According to r2SCAN+D3(BJ), CuAlSnO₄ [Imma] has a highest spin moment of any atom of 0.072 μB. According to DFT (LDA), a sheet of CrPS4 [C2/m] (2 layers) has a highest spin moment of any atom of 2.895 μB. At the DFT-PBE level, a (100)-oriented LaCoSi surface [P4/nmm] (4.1 Å thin film) shows a highest spin moment of any atom of 0.000 μB. At the HSEsol level, a (110) film of ZnO (about 9 Å thick, with Ni for the outermost Zn) shows a highest spin moment of any atom of 1.692 μB. According to RPBE, a Bi-for-Ca substitution (BiCa) (next to 2 Se and 4 Te) in Ca₄Te₃Se [Pm-3m] (x_Bi = 6.25%) has a highest spin moment of any atom of 0.641 μB. According to PBE+D3(BJ), a 2D slab of PbMnCl₂I₂ [P2/m] (2L) has a highest spin moment of any atom of 4.429 μB. According to DFT-HSE06, alpha-Sr₂VO₄ [I4/mmm] has a highest spin moment of any atom of 0.818 μB. According to rSCAN, a 2D slab of Cr₂Si₂Te₅S has a highest spin moment of any atom of 3.283 μB. At the DFT-PBEsol level, a (110)-oriented film of HfNiSi (ca. 10 Å thick, in the ordered crystal's own setting, outermost Hf sites occupied by V) shows a highest spin moment of any atom of 1.093 μB. According to DFT-r2SCAN, a (110)-oriented FeMn surface [Pm-3m] (5.9 Å thin film) (remark: doubtful: two programs disagree under PBEsol) has a highest spin moment of any atom of 3.889 μB. According to DFT-PBE, MnCoNi₂ [Pmmm] has a highest spin moment of any atom of 3.190 μB. At the B3LYP level, a Ge-for-As substitution (GeAs) in indium(III) arsenide (1 in every 16 substituted) shows a highest spin moment of any atom of 0.232 μB. According to LDA+U, NiAlF₅ [C2/m] has a highest spin moment of any atom of 1.866 μB. At the WC level, a (001)-oriented film of Zr₂Ag (≈12 Å thick, Zr → Ti substitution at the outermost Zr sites) shows a highest spin moment of any atom of 1.757 μB. According to LAK, LiNbO3-type TiFeO₃ has a highest spin moment of any atom of 3.718 μB. In experiments on TiFeO3 (ilmenite, R-3), the ordered moment is 4 μB (for Fe). At the r2SCAN+D3(BJ)-ATM level, a neutral C monovacancy (VC) (site 4 of 8) in ZrSnC₂ [P3m1] (48-atom simulation cell) shows a highest spin moment of any atom of 0.104 μB. At the DFT-PBEsol level, RbMnSb [P4/nmm] (-1.5% biaxial strain in the (001) plane, indexed on the ordered cell) shows a highest spin moment of any atom of 3.729 μB. In the lab, unstrained RbMnSb (P4/nmm) shows an ordered moment of 4.22 μB (powder, for Mn, 9.9 K, neutron diffraction). At the rev-vdW-DF2 level, a neutral S interstitial (Sᵢ) in WMoSTe₃ [P3m1] (24-atom simulation cell) shows a highest spin moment of any atom of 0.022 μB. According to DFT-PBEsol, a 2D slab of Ge₂MoSiO₆ has a highest spin moment of any atom of 1.573 μB. At the DFT-PBEsol level, a (010)-oriented film of NiCu₂ (≈11 Å thick, Cu → Fe substitution at the outermost Cu sites) (remark: doubtful) shows a highest spin moment of any atom of 2.813 μB. According to DFT-PBE, a (11-20)-oriented LiMnS₂ surface [R-3m] (7.0 Å thin film) (remark: not the ground state) has a highest spin moment of any atom of 3.901 μB. According to vdW-DF-C09, ScBi2FeO6 [R3] has a highest spin moment of any atom of 3.991 μB. At the DFT-PBE level, a 2D slab of titanium(III) bromide shows a highest spin moment of any atom of 0.772 μB. At the DFT-PBEsol level, CeRu₂Si₂ [I4/mmm] shows a highest spin moment of any atom of 0.000 μB.